First-principles data

r²SCAN+rVV10 gives CuZnBa2P2 [P-6m2] a ΔHf of -0.87 eV atom⁻¹.
HISS gives MoSnW2S8 [P3m1] a calculated minimum direct band gap of 1.442 eV.
rVV10 gives AgCu3Tl4S4 [I-42m] (remark: doubtful) an average electron effective mass of 0.16 m0.
DFT (PBEsol) predicts that SnHgAg2S4 [I-42m] (under uniaxial strain of -1% in the [001] direction) has a ΔE vs. the undeformed cell of 0.193 meV/atom and an axial stress under uniaxial loading (tensile positive) of -0.256 GPa.
PBEsol+DMFT predicts that Ti2SiC [R3m] has a maximum long-time d-shell magnetic moment in the paramagnetic phase of 0.078 μB, a largest instantaneous d-electron local moment of 1.566 μB and a quasiparticle mass renormalisation of 1.096.
MACE-MPA-0+D3(BJ) (machine-learned potential) predicts that SnIn2MgAs4 [I-42m] (at 0.5 GPa) has a lowest zone-centre optic mode frequency (negative when imaginary) of 46.62 cm^-1.
HSE06 hybrid DFT predicts that AuPd5Ta4 [Cmmm] has a lowest zone-centre optic mode frequency (negative when imaginary) of 74.50 cm^-1.
r2SCAN meta-GGA gives Rb2Te5 [C2/m] a ΔHf of -0.65 eV atom⁻¹.
DFT (PBEsol) gives Mo2CSi [Pmm2] a bulk modulus K of 249 GPa.
DFT (PBEsol) predicts that ScAgCr2O8 [I-4m2] (at 7.5 GPa) has a volume per atom of 11.5 Å^3/atom.
Experimentally, unstrained Ag2CaGe2 (I4/mmm) has a volume of 20.49 Å³/atom (diffraction). OFR2 gives Ag2CaGe2 [I4/mmm] (under uniaxial strain of +1% in the [110] direction) a volume per atom of 19.9 Å^3/atom.
r2SCAN meta-GGA predicts that NbAl [P21/m] has an average DOS within approximately ±0.2 eV of the Fermi level of 0.493 states/eV per atom, an average Fermi velocity of 4.559 10⁵ m/s, a VRH shear modulus G of 66.87 GPa, an aggregate Young's modulus Y (VRH) of 174.9 GPa, an isotropic Poisson ratio (VRH) of 0.307 and an isotropic aggregate VP of 6.348 km/s.
PET-OMat-S (machine-learned potential) gives GaMg2Ge [C2] a highest Gamma-point phonon wavenumber of the calculated cell of 271.6 cm^-1.
r²SCAN+SOC predicts that Mg6Pd2Cu [P-3m1] has a ΔHf of -0.34 eV atom⁻¹.
OFR2 predicts that Pt2B [P63/mmc] (+1.5% biaxial strain in the (0001) plane) has an average DOS within approximately ±0.2 eV of the Fermi level of 0.558 states/eV per atom, a ΔE vs. the undeformed cell of 5.147 meV/atom and an average of the two in-plane principal stresses (tension taken as positive) of 4.529 GPa.
GAM gives ordered Sn0.25Ge0.75O2 [Immm] (remark: doubtful: it includes the strain energy of another functional's geometry) a ΔE_mix vs. P42/mnm GeO2 and P42/mnm SnO2 of 38.31 meV/atom.